Calculated properties

- intermetallic Pt2NiCu9 (#123), gold-on-copper substitution (site 4 of 4), with 11.1% gold: TPSS (remark: doubtful) density of states within about 0.4 eV of the Fermi energy 0.460 states/eV per atom
- Al4 As3 P1 (#121): DFT-PBEsol harmonic average of the effective mass of holes over crystal directions 0.259 m_0, Voigt–Reuss–Hill shear modulus 40.89 GPa, Young's modulus E in the Hill approximation 104.0 GPa, elastic stiffness coefficient c11 112.6 GPa, elastic stiffness coefficient c12 57.38 GPa, elastic stiffness coefficient c13 57.41 GPa
- stishovite (SiO2) (P42/mnm), neutral O vacancy, 24-atom cell, Si-rich: DFT-PBE (remark: doubtful: it includes the strain energy of another functional's geometry) defect formation energy 2.29 eV
- TaMoSe2Te2 (P3m1): DFT (LDA) density of states within about 0.4 eV of the Fermi energy 0.440 states/eV per atom
- CuAl2-type chromium diantimonide (#140), (101) surface, 4.3-Å-thick slab: DFT-r2SCAN (remark: doubtful: it includes the strain energy of another functional's geometry) specific surface energy 0.18 J m-2
- CeFeCoGe2 (cerium iron cobalt germanide) (#119), (100) surface, 4.0-Å-thick slab: DFT-PBE (remark: doubtful) work function φ 4.21 eV
- 2H-WSe2 (P63/mmc), S substituting for Se, 1 in 16: PBE0@PBE theoretical widest band gap in the vicinity of the Fermi level 1.985 eV, theoretical gap between the highest occupied and lowest unoccupied levels 1.985 eV; vs experiment: undoped WSe2 (P63/mmc): band gap = 1.25 eV (an indirect gap, at an unstated temperature)
- zinc-blende GaP (F-43m), (110) surface, 5.8 Å film: HSE06@PBE ionization potential 5.85 eV; vs experiment: ionisation energy = 6.01 eV ((110) face)
- L12 Ni3Pd: DFT-PBE magnetization M 0.58 μB per atom; vs experiment: Ni0.75Pd0.25 (alloy, Fm-3m): saturation moment per atom = 0.59 μB
- monoclinic copper germanium sulfide, (010) surface, 11.2-Å-thick slab: HSEsol theoretical minimum direct band gap 1.534 eV; vs experiment: bulk Cu2GeS3 (Cc): band gap = 1.59 eV (exciton photoluminescence)
- HfZr2TiO8 (hafnium zirconium titanium oxide) (#111), neutral missing oxygen atom (3-fold site), 24 atoms per supercell, pure elements as reference: DFT-PBE (remark: doubtful: it includes the strain energy of another functional's geometry) defect formation energy 5.64 eV
- InGaAl2P4 (indium gallium aluminum phosphide) (#6), neutral antisite aluminum on the indium sublattice, 32 atoms per supercell, pure elements as reference: MACE-MPA-0 (machine-learned potential) defect formation energy -0.86 eV
- Al1 As3 B1 In1 (#156): PBE+D3 density of states within about 0.4 eV of the Fermi energy 0.068 states/eV per atom
- Ag2GaVTe4 (silver gallium vanadium telluride) (#82), neutral missing vanadium atom, 32 atoms per supercell, pure elements as reference: DFT (LDA) (remark: doubtful) defect formation energy 0.02 eV
- Cu (Fm-3m): DFT (LDA) density of states within about 0.4 eV of the Fermi energy 0.323 states/eV per atom
- WMoSi4 (tungsten molybdenum silicide) (#12), (100) surface, 15.7-Å-thick slab: DFT-PBEsol specific surface energy 2.73 J m-2
- MgCd2Te3 (magnesium cadmium telluride) (#44), gallium-on-magnesium substitution, sublattice concentration 1/5: vdW-DF-cx theoretical widest band gap in the vicinity of the Fermi level 0.960 eV, theoretical gap between the highest occupied and lowest unoccupied levels 0.000 eV
- Pb3ZrTi2O9 (lead zirconium titanium oxide) (#25), neutral missing oxygen atom (site 5 of 6), 30 atoms per supercell, pure elements as reference: DFT-PBE defect formation energy 5.19 eV
- silicon ditelluride, indium-on-silicon substitution in a sheet, with 14.3% indium: DFT-PBE density of states within about 0.4 eV of the Fermi energy 0.488 states/eV per atom
- S2 Sc2 Se1 (#119), (100) surface, 9.4-Å-thick slab: DFT-PBEsol theoretical band gap 0.00 eV
- Mo2 S3 Te1 (#8), freestanding sheet, 2L: PBE+D3(BJ) (remark: doubtful) electron affinity 3.56 eV
- Cs4PbCl6 (cesium lead chloride) (#167): DFT-PBE effective mass of electrons 1.21 m_0
- Ga2PAs (P3m1), Sn substituting for P, 1 in 9: DFT-PBE (remark: doubtful) total spin magnetic moment of the cell 0.165 μB, highest spin moment of any atom 0.022 μB
- InGaN2 (indium gallium nitride) (#31), (100) surface, 10.2-Å-thick slab: DFT-PBE specific surface energy 1.21 J m-2